Calculated properties

Crystal; Space group; System; Method; Remark; Result; lab value
VNbSe4(001) surface; P21/c; 11.5-Å-thick slab; DFT (PBEsol); -; "DOS within ~0.2 eV of EF 0.580 states/eV per atom; spin polarization ratio near the Fermi energy 35.78 %; largest atomic spin magnetic moment 0.888 μ_B"; -
Hf2CSi(100) surface; Pmn21; 4.8-Å-thick slab; r2SCAN meta-GGA; -; DOS within ~0.2 eV of EF 0.717 states/eV per atom; -
Ti2CrN3(010) surface; Immm; 4.2-Å-thick slab; DFT (PBE); -; work function φ 3.4 eV; -
In2PSb; R3m; (11-20) surface, 6.7 Å film; RPBE; -; electron affinity χ 4.3 eV; -
1T-TiSe2; P-3m1; neutral H interstitial, 27-atom cell, Ti-rich; MACE-MPA-0 (machine-learned potential); doubtful: it includes the strain energy of another functional's geometry; ΔEf 0.6 eV; -
MgGdGa; P-62m; -; optB86b-vdW+U; -; "DOS within ~0.4 eV of EF 0.396 states/eV per atom; spin polarization ratio near the Fermi energy 12.39 %; largest atomic spin magnetic moment 6.907 μ_B"; -
Cs2S3; Cmc21; (100) surface, 11.7 Å film; DFT (PBE); -; electron affinity χ 2.7 eV; -
tetragonal TlInSe2; -; -; DFT (PBEsol); -; "a-axis lattice constant 7.967 Å; c 6.797 Å; calculated density 7.345 g/cm3; average nearest-neighbour interatomic distance 2.811 Å; minimum distance between any two atoms 2.617 Å"; a = 8.064, c = 6.833 Å (diffraction), density 7.18 g/cm³ (tetragonal, single crystal, 293 K)